hybrid DFT (HSE06) predicts that tetragonal BaZrN2 (space group P4/nmm, #129) has a calculated smallest direct gap of 2.10 eV, a crystallographic density Dx of 5.88 g/cm^3 and an energy relative to competing phases of -135 meV/atom. As measured, it has a smallest direct gap of 1.99 eV (298 K, diffuse reflectance).
DFT (r2SCAN) gives triclinic Ca2Zr7O16 (space group P1, #1) a calculated smallest direct gap of 4.31 eV.
DFT (r2SCAN) gives Zn12GaAl3Sb8Te10 (space group P1) a net magnetization of 0.00 μ_B/atom.
DFT (r2SCAN) gives rhombohedral BaCa2Zn4ON4 (space group R-3m, #166) a shear modulus of elasticity of 80 GPa and a Young's modulus (Y) of 196 GPa.